Calculated properties

tetragonal silver gallium sulfide was studied in revPBE, where its G_iso equals 20.8 GPa, its tensile modulus (isotropic) equals 55.3 GPa, its orientation-averaged Poisson's ratio equals 0.328, its C11 equals 73.8 GPa, its C12 equals 44.3 GPa and its C13 equals 45.0 GPa. Experiment gives it a shear modulus of 19 GPa, a Young's modulus of 52 GPa, a Poisson's ratio of 0.37, a C11 of 87.9 GPa (chalcopyrite, Brillouin scattering), a C12 of 58.4 GPa (tetragonal, single crystal, 298 K) and a C13 of 59.2 GPa (tetragonal, single crystal, 298 K).
Within PBE+D3, Pb2O3 [P21/c] is found to have an atomic volume of 16 Å^3/atom. In experiments on it, the volume is 15.28 Å³/atom (diffraction).
Within r2SCAN0, Ag7P3PbS12 [P2_1/c, #14] (remark: it relaxed far from the starting structure) is found to have a calculated smallest direct band-gap energy Eg,dir of 3.81 eV.
Within DFT-HSE06, lawsonite (CaAl2Si2O7(OH)2·H2O) [Cmcm, #63] is found to have an E_form of -2.5 eV atom⁻¹. Experimentally, it has a formation enthalpy of -4846.4 kJ/mol for CaAl2Si2O7(OH)2(H2O), or -2.6437 eV/atom (lawsonite, 298.15 K).
Within B3LYP, FeB-type hafnium monosilicide is found to have an E_form of -0.7 eV atom⁻¹. Measurements on it find a formation enthalpy of -142 kJ/mol (298 K).
Within DFT-r2SCAN, Nd3Ni13B2 [P6/mmm] is found to have an atomic volume of 13 Å^3/atom. Measurements on it find a volume of 13.14 Å³/atom (diffraction).
iridarsenite (iridium diarsenide) [P2_1/c, #14] was studied in BLYP, where its atomic volume equals 19 Å^3/atom. When IrAs2 (P21/c) is measured, the volume is 17.34 Å³/atom (diffraction).
1T-tin disulfide was studied in MS2 (remark: without LO-TO splitting), where its ω_max(Γ) equals 348 cm^-1. As measured, it has a highest zone-centre phonon of 339 cm⁻¹ (single crystal, room-temperature far-infrared reflectivity).